First-principles data

At the optB88-vdW level, BiIn₂SbTe₆ (Cm, #8) shows an average DOS within approximately ±0.2 eV of the Fermi level of 0.115 states/eV per atom.

At the SG4 level, Rb₃AuCl₂ (Immm, #71) (remark: without LO-TO splitting) shows an ω_max(Γ) of 116 1/cm.

At the LDA level, V2CSb (P63/mmc) (remark: doubtful: it includes the strain energy of another functional's geometry) shows an E_form of -0.36 eV atom⁻¹.

At the PET-MAD-S 1.6 (machine-learned potential) level, VPdAl₂ (P4/mmm, #123) shows a second-order elastic constant C44 of 105.8 GPa, an isotropic Poisson ratio (VRH) of 0.297, a longitudinal sound velocity vl (polycrystalline) of 6.242 km/s, an isotropic aggregate VS of 3.355 km/s and a Debye temperature from elastic wave velocities of 460.6 K.

At the r2SCAN+SOC level, Ta₈CuRuRh₂ (I4/mmm, #139) shows an E_form of -0.17 eV atom⁻¹.

At the r2SCAN+D3(BJ) level, CaSc₂ZrO₆ (R3, #146) shows an atomic volume of 12.4 Å³ per atom.

According to r²SCAN, PdPbF₆ (R-3, #148) ((0001) in-plane biaxial strain of -1%) (remark: doubtful: two programs disagree under PBEsol) has a lattice constant a of 5.256 Å and a lattice parameter c of 15.30 Å.

According to PBEsol, Sc₃Cu₂Zn (P4/mmm, #123) (under uniaxial strain of -1% in the [110] direction) has an average DOS within approximately ±0.2 eV of the Fermi level of 0.747 states/eV per atom, a strain energy of 0.522 meV/atom and a σ (uniaxial, tension positive) of -1.246 GPa.

According to r²SCAN, Na₂ZrAs₂ (P-3m1, #164) has an E_form of -0.79 eV atom⁻¹.

At the HISS level, TiCoAl (I4mm, #107) shows a computed band-gap energy of 0.00 eV.

According to TASK, Zn2AsBr (P-4m2) has a CBM effective mass of 0.19 m_e.

At the MACE-MPA-0+D3(BJ) (machine-learned potential) level, In4AlN5 (I-4m2) shows an atomic volume of 14.5 Å³ per atom.

At the r²SCAN level, GaAlO₂ (R-3m, #166) (under uniaxial strain of -2.4% in the [1-100] direction) shows a wavenumber of the lowest-lying optical phonon at the Brillouin zone centre (negative if imaginary) of 120.9 1/cm.

At the PBEsol level, CsCl-type RuSi (Pm-3m, #221) shows a maximum zone-centre phonon frequency ω_max of the modelled cell of 326.0 1/cm, an isotropic Poisson ratio (VRH) of 0.313, a longitudinal sound velocity vl (polycrystalline) of 7.062 km/s, an isotropic aggregate VS of 3.686 km/s and a Debye temperature from elastic wave velocities of 531.4 K.

According to PET-OMat-S (machine-learned potential), SnP (R3m, #160) (remark: doubtful: it includes the strain energy of another functional's geometry) has an E_form of 0.04 eV atom⁻¹.

At the r²SCAN level, AgNiP (P4/nmm, #129) shows an atomic volume of 14.3 Å³ per atom.

According to PBEsol, InGa3Al2As6 (Cm) has a wavenumber of the lowest-lying optical phonon at the Brillouin zone centre (negative if imaginary) of 43.29 1/cm.

According to GW (G₀W₀@r2SCAN), Ag₂SeO₄ (Fddd, #70) has a computed band-gap energy of 2.12 eV.

According to r2SCAN+SOC, MoIrZn (P4mm) has an atomic volume of 14.4 Å³ per atom.

At the HSE06 level, pyrite-type SnO₂ (Pa-3, #205) (shear strain of +0.75% between the [110] and [001] directions) (remark: without LO-TO splitting) shows an ω_max(Γ) of 670 1/cm. Experiment gives unstrained SnO2 (rutile, P42/mnm) a highest zone-centre phonon of 779.2 cm⁻¹ (powder, Raman).

According to PBEsol, RuAsP (Pmn2₁, #31) (remark: doubtful) has a one-third of the trace of the high-frequency dielectric tensor of 21.10 and a mean long-wavelength refractive index of 4.593.

According to MS-PBEl, Ti₂RuRh (Fm-3m, #225) has an E_form of -0.80 eV atom⁻¹.

At the r2SCAN+D3(BJ) level, GeTe₂ (P2₁/c, #14) shows a wavenumber of the lowest-lying optical phonon at the Brillouin zone centre (negative if imaginary) of 25.43 1/cm.

According to HSE06, brookite TiO2 (Pbca) (+2.25% shear strain between [100] and [001]) has a computed band-gap energy of 3.91 eV. Experimentally, unstrained TiO2 (brookite, Pbca) has a band gap of 3.2 eV (direct).

At the r²SCAN level, KLiMg₂As₂ (P4mm, #99) shows a CBM effective mass of 0.23 m_e.

At the r²SCAN level, WAu₃ (Pmmm, #47) (using the WPt₃ cell parameters) shows a mean nearest-neighbour (NN) spacing of 2.721 Å and a ⟨dNN⟩ (Au site, 12-fold coordination) of 2.787 Å.

At the PET-OMAD-S (machine-learned potential) level, VRhZn (P4/nmm) (-1% biaxial strain in the (001) plane) (remark: without LO-TO splitting) shows an ω_max(Γ) of 315 1/cm.

At the LDA level, CsSbO₂ (C2/c, #15) (remark: doubtful: it includes the strain energy of another functional's geometry) shows an E_form of -1.74 eV atom⁻¹.

According to PBEsol+U, InMnGaF6 (P312) (-1.5% biaxial strain in the (0001) plane) has a computed band-gap energy of 3.34 eV.

According to BEEF-vdW, Ir₅Ni (P4/mmm, #123) ((110) in-plane biaxial strain of +1%) has an atomic volume of 14.2 Å³ per atom.

At the OFR2 level, Ta₂Nb₂Pt (Cm, #8) shows an E_form of -0.28 eV atom⁻¹.

According to PBEsol, Cd₂Zn₂S₃Se (Pm, #6) has an E_form of -0.69 eV atom⁻¹.